Computed values

GeHfO3 (space group Pm-3m) was studied in HSE06 hybrid DFT, where its volume equals 13.5 Å³ per atom.
Cd4Pb2Se3Te3 (space group Cm) (at 1.5 gigapascals) was studied in r2SCAN meta-GGA, where its hole mass (harmonic mean over directions) equals 0.702 m_e.
Within r2SCAN meta-GGA, Ag3Sn (space group P6_3/mmc) ((10-10)-plane biaxial strain: +1.6%) is found to have a lattice constant c of 4.861 Å, a density of 9.612 g/cm³, a mean distance to the nearest neighbour of 2.949 Å, a shortest distance from Sn to its first shell of neighbours of 2.987 Å, a longest distance from Sn to its first shell of neighbours of 3.067 Å and a strain normal to the (10-10) plane of -1.943 %. As measured, unstrained Ag3Sn (Cu3Ti type (oP8), Pmmn) has a density of 9.93 g/cm³.
Within r2SCAN+D3(BJ), Ga2InSe2Te (space group P3m1) ((0001)-plane biaxial strain: -2%) is found to have a calculated smallest direct gap of 0.933 eV.
Zr3W3C5 (space group Cm) (+2% biaxial strain in the (001) plane) was studied in vdW-DF-cx, where its density of states within about 0.4 eV of the Fermi level equals 0.391 states/eV per atom.
Within DFT (PBEsol), Ba2PbS3 (space group P-3m1) (remark: doubtful) is found to have a hole mass (harmonic mean over directions) of 0.813 m_e.
Within PET-MAD-S 1.6 (machine-learned potential), orthorhombic perovskite BiInO3 (space group Pna2_1) ((100)-plane biaxial strain: +0.75%) is found to have a volume of 14.2 Å³ per atom. In experiments on unstrained BiInO3 (Pna21), the volume is 13.99 Å³/atom (diffraction).
Within rev-vdW-DF2, CO2 (space group P4_2/mnm) (starting from the P42/mnm structure) is found to have a volume of 14.2 Å³ per atom. In the lab, CO2 (Pa-3) shows a volume of 14.82 Å³/atom (150 K, diffraction).